Calculated properties

r2SCAN+rVV10 run on K2LaBr5 [Pnma, No. 62] finished: ΔHf = -2.18 eV/atom
r2SCAN+rVV10 run on MgNi2Sn4 [I4/mcm, No. 140] finished: ΔHf = -0.05 eV/atom
r2SCAN meta-GGA run on K2NiPdF6 [Fm-3m, No. 225] finished: ΔHf = -2.38 eV/atom
r2SCAN+rVV10 run on NaAgPdF6 [P312, No. 149] finished: ΔHf = -1.80 eV/atom
r2SCAN meta-GGA run on zinc metaphosphate (ZnP2O6) [Aea2, No. 41] finished: ΔHf = -2.19 eV/atom [expt.: ZnP2O6 (phase not stated): formation enthalpy = -497.9 kcal/mol (single crystal, 298.15 K)]
r2SCAN meta-GGA run on NaCoGeO4 [P21/m] finished: ΔHf = -1.75 eV/atom
r2SCAN meta-GGA run on Ti2MnCo [Fm-3m, No. 225], without spin polarization finished: ΔHf = -0.26 eV/atom
r2SCAN+D4 run on SbOF3 [I-43m] finished: ΔHf = -2.13 eV/atom
GGA-PBE run on CsInTe2 [C2/c, No. 15] finished: ΔHf = -0.73 eV/atom
r2SCAN meta-GGA run on Ti5Ta2B10N2 [R-3m] finished: ΔHf = -1.16 eV/atom
r2SCAN meta-GGA run on Ba3Dy4O9 [P3, No. 143] finished: ΔHf = -3.49 eV/atom
r2SCAN meta-GGA run on Rb3NaW2O8 [P-3m1, No. 164] finished: ΔHf = -2.36 eV/atom
GGA-PBE run on Ti2Ta3WOs4 [R-3m, No. 166] finished: ΔHf = -0.46 eV/atom
r2SCAN+U run on BaDyFe4O7 [C2, No. 5] finished: ΔHf = -2.23 eV/atom
r2SCAN+rVV10 run on ScWCl6 [Fm-3m, No. 225] finished: ΔHf = -1.52 eV/atom
r2SCAN meta-GGA run on Ba3Bi3CrO3 [P63/mmc] finished: ΔHf = -1.89 eV/atom
r2SCAN meta-GGA run on Mo2Fe3As [P6_3/mmc, No. 194] finished: ΔHf = -0.02 eV/atom
r2SCAN meta-GGA run on KPtF3 [Pm-3m, No. 221] finished: ΔHf = -1.78 eV/atom
r2SCAN meta-GGA run on α-cadmium indium selenide finished: ΔHf = -0.73 eV/atom
r2SCAN meta-GGA run on LiLuSn [F-43m, No. 216] finished: ΔHf = -0.48 eV/atom
r2SCAN meta-GGA run on U3Rh2CuZn3H2 [P-62m, No. 189] finished: ΔHf = -0.28 eV/atom
r2SCAN+rVV10 run on Mn2CrI6 [C2/m] finished: ΔHf = -0.73 eV/atom
r2SCAN+rVV10 run on KC9 [C2/m, No. 12] finished: ΔHf = -0.03 eV/atom
GGA-PBE run on tetragonal calcium wolframate finished: ΔHf = -2.66 eV/atom [expt.: formation enthalpy = -1645 kJ/mol (298 K, Barin's thermochemical tables)]
r2SCAN+rVV10 run on BC8N [P3m1, No. 156] finished: ΔHf = -0.28 eV/atom
GGA-PBE run on U2NiSb4 [P-4m2, No. 115] finished: ΔHf = -0.36 eV/atom
r2SCAN meta-GGA run on disilicon dinitride oxide (Si2ON2) [I4/m, No. 87] finished: ΔHf = -1.78 eV/atom [expt.: Si2ON2 (Cmc21): formation enthalpy = -1.84 eV/atom (powder, 298.15 K, Knudsen-cell mass spectrometry)]
r2SCAN+D3 run on Cu3PSe3S [Pmn2_1, No. 31] finished: ΔHf = -0.23 eV/atom
r2SCAN+U run on KMoO(PO4)Cl [P4/nmm, No. 129] finished: ΔHf = -2.25 eV/atom
r2SCAN meta-GGA run on cadmium metaborate (CdB2O4) [C2, No. 5] finished: ΔHf = -2.22 eV/atom
r2SCAN+rVV10 run on cadmium silicon diarsenide (CdSiAs2) [C222, No. 21] finished: ΔHf = -0.16 eV/atom [expt.: CdSiAs2 (I-42d): formation enthalpy = -74.5 kJ/mol]
GGA-PBE run on Li2B2Se5 [Cmcm, No. 63] finished: ΔHf = -0.50 eV/atom